| crystal | space group | case | theory | remark | result | measured |
|---|---|---|---|---|---|---|
| antifluorite Ca2Si | - | - | PBEsol | without LO-TO splitting | maximum zone-center phonon frequency (no LO-TO splitting) 222 cm⁻¹ | - |
| antiperovskite Ca3NSb | - | - | PBEsol | - | a-axis length 4.801 Å; mass per unit volume 3.841 g/cm3; average nearest-neighbor distance 2.599 Å; shortest bond length from N to its first coordination sphere 2.401 Å; d_max from N to its first coordination shell 2.401 Å | a = 4.854 Å (cubic antiperovskite) |
| 2H-SnS2 | - | - | HSE06@PBE | - | calculated electronic band gap 2.04 eV | band gap = 2.1 eV (n-type) |
| CsNaS | P4/nmm | at 1.5 GPa | PBEsol | - | a-axis length 4.652 Å; c-axis length 7.680 Å; mass per unit volume 3.756 g/cm3; average nearest-neighbor distance 2.999 Å; shortest bond length from Na to its first coordination sphere 2.779 Å; d_max from Na to its first coordination shell 2.779 Å | CsNaS (P4/nmm) at ambient pressure: a = 4.821, c = 7.856 Å (diffraction) |
| SnBeS2 | P-4m2 | - | LDA | - | electronic density of states near the Fermi level (within about 0.2 eV) 0.293 states/eV per atom; Fermi velocity averaged over the Fermi surface 3.864 10⁵ m/s | - |
| NiHfGe | F-43m | -3.6% biaxial strain in the (001) plane | WC | - | hole conductivity effective mass (directional harmonic mean) 0.510 m₀; total energy per atom referenced to zero strain 42.78 meV/atom; direction-averaged in-plane stress σ_ip (positive for tension) -12.10 GPa | - |
| TiHf2C3 | Immm | - | LDA | - | ΔH_f -0.94 eV per atom | - |
| bcc V | - | at 6 GPa | PBEsol | - | second-order elastic constant C44 22.12 GPa; Poisson's ratio (Voigt–Reuss–Hill average) 0.419; polycrystalline P-wave velocity 6.344 km s⁻¹; polycrystalline transverse sound velocity 2.368 km s⁻¹; elastic Debye temperature θ_D 343.8 K | V (Im-3m) at ambient pressure: longitudinal speed of sound = 6.02 km/s (isotropic average of ultrasonic elastic constants of Katahara et al.), transverse speed of sound = 2.78 km/s (polycrystal, 293 K), Debye temperature = 380 K (compiled low-temperature limit); V (bcc, Im-3m) at ambient pressure: C44 = 43.1 GPa (single crystal), Poisson's ratio = 0.365 |
| ZnCuSTe | R3m | - | r2SCAN | - | atomic volume 22.1 A^3/atom | - |
| ordered PbTe0.75Se0.25 | Pm-3m | - | HSE06 | doubtful: it includes the strain energy of another functional's geometry | mixing energy relative to PbSe and PbTe in the Fm-3m structure 23.81 meV/atom | - |
| Ta2Si | I4/mcm | at 12 GPa | PBEsol | - | a-axis length 6.043 Å; c-axis length 4.954 Å; mass per unit volume 14.32 g/cm3; average nearest-neighbor distance 2.546 Å; shortest bond length from Ta to its first coordination sphere 2.580 Å; d_max from Ta to its first coordination shell 3.201 Å | Ta2Si (tetragonal, I4/mcm) at ambient pressure: a = 6.145, c = 5.029 Å, density = 13.54 g/cm³ (X-ray density) |
| AlInO3 | R3m | - | PET-OMAD-S+D3(BJ) (machine-learned potential) | without LO-TO splitting | maximum zone-center phonon frequency (no LO-TO splitting) 655 cm⁻¹ | - |
| SnKP | P6_3mc | - | rSCAN | - | electron effective mass 0.34 m₀ | - |
| elpasolite BiAgCs2Cl6 | - | - | LDA | - | calculated lowest direct band-gap energy E_dir 2.608 eV | - |
| CdMg5 | P-62m | - | PBE | - | electronic density of states near the Fermi level (within about 0.4 eV) 0.344 states/eV per atom | - |
| half-Heusler CdLiN | - | - | LDA | - | lowest optical phonon frequency at Γ (imaginary shown as negative) 315.2 cm⁻¹ | - |
| osbornite (TiN) | - | - | PBE | - | electronic density of states near the Fermi level (within about 0.4 eV) 0.423 states/eV per atom | - |
| CaF2-type CoSi2 | - | at 10 GPa | PBEsol | - | atomic volume 11.9 A^3/atom | CoSi2 (Fm-3m) at ambient pressure: volume = 12.87 Å³/atom (diffraction) |
| YInScN3 | P3m1 | - | SevenNet-0 (machine-learned potential) | - | incompressibility 151 GPa | - |
| ZnO | F-43m | at 3 GPa | PBEsol | without LO-TO splitting | maximum zone-center phonon frequency (no LO-TO splitting) 401 cm⁻¹ | ZnO (P63mc) at ambient pressure: highest zone-centre phonon = 551.7 cm⁻¹ (single crystal, 10 K, inelastic neutron scattering) |
| zinc-blende AlP | F-43m | +2.4% biaxial strain in the (001) plane | PET-MAD-S 1.6 (machine-learned potential) | - | total energy per atom referenced to zero strain 8.780 meV/atom; direction-averaged in-plane stress σ_ip (positive for tension) 2.778 GPa | - |
| rock salt CsF | Fm-3m | - | PET-OMAD-S (machine-learned potential) | - | polycrystalline P-wave velocity 2.909 km s⁻¹; polycrystalline transverse sound velocity 1.519 km s⁻¹; elastic Debye temperature θ_D 170.2 K | Debye temperature = 245 K |
| NbSb2 | C2/m | - | PBE | - | calculated electronic band gap 0.00 eV | - |
| GaBAs2 | P-4m2 | -2.4% biaxial strain in the (001) plane | r2SCAN | - | ε_⊥ (normal to the (001) plane) 1.468 % | - |